We ran PBEsol+D3 on the (100) facet of In3P2As (space group C2, #5) (6.3 Å thick film) and found that its calculated smallest direct gap is 0.652 eV.

We ran HSE06+D3 on a nanosheet of silicon monotelluride (space group Cmc2_1, #36) (2-layer stack) and found that its calculated smallest direct gap is 1.172 eV.

We ran r²SCAN on the (100) facet of CuCd2InS4 (space group I-42m, #121) (11.3 Å thick film) and found that its calculated smallest direct gap is 1.274 eV.

When the (010) facet of lithium aluminum selenide (space group Pna2_1, #33) (12.4 Å thick film) is calculated with revTPSS, the calculated smallest direct gap is 3.238 eV. Measurements on bulk LiAlSe2 (Pna21) find a band gap of 3.6 eV (powder, optical band gap).